orthorhombic In$_3$Ga$_4$AlAs$_8$ [No. 38], neutral Al$_{\mathrm{In}}$ (site 3 of 3), 32-atom host supercell by HSE06 -> theoretical widest gap near the Fermi level 1.013 eV, theoretical gap between filled and empty levels 1.013 eV
Zr3Ta5C8 [C2/m] by r2SCAN -> lattice constant a 5.563 Å, lattice constant b 3.212 Å, lattice constant c 21.14 Å
monoclinic Sn$_4$GeSi$_9$ [No. 8], neutral v$_{\mathrm{Sn}}$ (site 4 of 4), 42-atom host supercell by r2SCAN (remark: doubtful: a label or description may not fit the structure that was computed) -> mean outward shift of the defect site's first shell of neighbours -0.763 Å, largest shift of a host atom 2.402 Å
monoclinic Sc$_2$MnNi$_2$ [No. 12] by PBEsol -> lattice constant a 6.389 Å, lattice constant b 7.652 Å, lattice constant c 4.011 Å
monoclinic Hf$_2$TiInC [No. 10] by r2SCAN -> lattice constant a 4.245 Å, lattice constant b 4.503 Å, lattice constant c 4.504 Å
trigonal CaFeTeO$_6$ [No. 149], neutral O$_{\mathrm{i}}$, 27-atom host supercell by PBEsol -> net spin moment of the cell 8 μB, largest spin moment on one atom 1.782 μB
monoclinic MgNiF$_5$ [No. 15] by GAM (remark: not the ground state) -> largest spin moment on one atom 0.824 μB
tetragonal SrInAlTe$_4$ [No. 125] by PET-OMat-S (machine-learned potential) -> volume 36.3 Å³ per atom
Ba3Sr3Mg3Zn2HgN3 [Pmmm] by PET-OMat-S (machine-learned potential) -> energy of formation -0.35 eV per atom
hexagonal AuAg$_5$ [No. 189] by PBEsol -> volume 16.7 Å³ per atom
Ir2Si [Fm-3m] by HSE06 -> density of states within about 0.4 eV of the Fermi level 0.610 states/eV per atom
monoclinic PoHgSe$_2$ [No. 12] by HSE06+D3 -> theoretical smallest direct gap 1.160 eV, hole mass (harmonic mean over directions) 0.500 m_e
triclinic Ga$_7$PSb$_6$ [No. 1], neutral v$_{\mathrm{Ga}}$ (site 1 of 7), 28-atom host supercell by PBEsol+D3(BJ) -> theoretical gap between filled and empty levels 0.000 eV
MgAc2O4 [I4/mmm], (100) surface, 3.9 Å film by MACE-MPA-0 (machine-learned potential) -> surface energy 0.77 J/m²
orthorhombic Cd$_2$ZnS$_2$Te [No. 44] by PBEsol -> elastic Debye temperature 219.3 K
cubic Cu$_6$InO$_8$Cl [No. 225], neutral In$_{\mathrm{i}}$, 32-atom host supercell by PBEsol -> density of states within about 0.4 eV of the Fermi level 0.395 states/eV per atom
rhombohedral IrO$_3$ (iridium(VI) oxide) [No. 167], neutral v$_{\mathrm{Ir}}$, 32-atom cell, O-rich growth conditions by PBEsol -> defect formation energy 4.16 eV
cubic ReSTe [F-43m], Re-site Sn, 1 out of 16 by B1WC -> net spin moment of the cell 1 μB, largest spin moment on one atom 0.416 μB
Y2CdZnAs2O2 [P-4m2] by LDA -> mean electron mass 0.14 electron masses
tetragonal CrNiN$_2$ [No. 122], (110) surface, 6.1 Å thin film by LDA -> net moment 0.00 μB per atom
CaIr$_2$B$_2$, film, in (010) orientation,, thickness ~9 Å, Gd replacing the outermost Ca atoms by PBEsol -> theoretical band gap 0.00 eV
InTeI [C2/m], S substituting for I, 1 in 12 by r2SCAN+D3(BJ) -> lattice constant a 15.85 Å, lattice constant b 4.384 Å, lattice constant c 7.573 Å, mean distance from the doped site to its nearest neighbour 2.402 Å, change in volume per atom -0.882 %
Ni5O8 [C2/m], (100) surface, 4.5 Å film by r2SCAN+rVV10 (remark: not the ground state) -> electron affinity 4.96 eV
monoclinic Cd$_5$B$_3$O$_9$Cl [No. 8], neutral v$_{\mathrm{O}}$ (site 2 of 5), 36-atom host supercell by GW (G₀W₀@r2SCAN) -> theoretical widest gap near the Fermi level 3.325 eV, theoretical gap between filled and empty levels 3.325 eV
B2 CoFe [No. 221], Cd$_{\mathrm{Fe}}$, 1 of 16 replaced by PBEsol -> substitution energy 1.05 eV
lanthanum platinum zinc boride (La3Pt9ZnB2) [P-3m1, No. 164] by HSE06 -> density of states within about 0.4 eV of the Fermi level 0.163 states/eV per atom
hexagonal CrRh$_2$ [No. 189] by HSE06 -> theoretical band gap 0.00 eV
monoclinic ZrTi$_3$B$_2$ [No. 8] by mBEEF -> volume 13.8 Å³ per atom
YAlO3 [Imma] by MACE-MPA-0 (machine-learned potential) -> shear modulus (Hill average) 82.11 GPa, Young's modulus (Hill average) 213.6 GPa, highest zone-centre vibration of the computed cell 742.9 cm⁻¹, Poisson's ratio (Hill average) 0.301, longitudinal speed of sound in a polycrystal 7.430 km/s, transverse speed of sound in a polycrystal 3.965 km/s [measured: YAlO3 (Pnma): longitudinal speed of sound = 8.13 km/s (at room temperature, from the elastic moduli and density); YAlO3 (perovskite structure, Pnma): transverse speed of sound = 4.57 km/s (polycrystal)]
trigonal InAl$_5$As$_4$Sb$_2$ [No. 156], Sn$_{\mathrm{Al}}$ (site 4 of 5), 1 of 20 replaced by HSE06 -> theoretical gap between filled and empty levels 0.000 eV
monoclinic Lu$_2$Si$_2$O$_7$ (lutetium disilicate) [No. 14], (010) surface, 10.6 Å thin film by r2SCAN+rVV10 -> electron affinity 2.47 eV
trigonal Ni$_2$Ag$_2$In$_5$Bi [No. 156], (11-20) surface, 4.5 Å thin film by HSE06 (remark: doubtful) -> density of states within about 0.2 eV of the Fermi level 0.366 states/eV per atom